Within HSE06 hybrid DFT, A15 V3Sn [Pm-3n] is found to have a cell volume per atom of 14.8 Å³ per atom. Measurements on it find a volume of 15.39 Å³/atom (diffraction).
Au3In2 intermetallic [P-3m1] was studied in DFT (PBEsol), where its cell volume per atom equals 20.7 Å³ per atom.
Zr4Ta2SiC4 [C2/m] (at 2 GPa) was studied in HSE06 hybrid DFT, where its cell volume per atom equals 14.3 Å³ per atom.
Within MACE-MPA-0 (machine-learned potential), CdH12TeO9 [R3] is found to have a cell volume per atom of 9.8 Å³ per atom.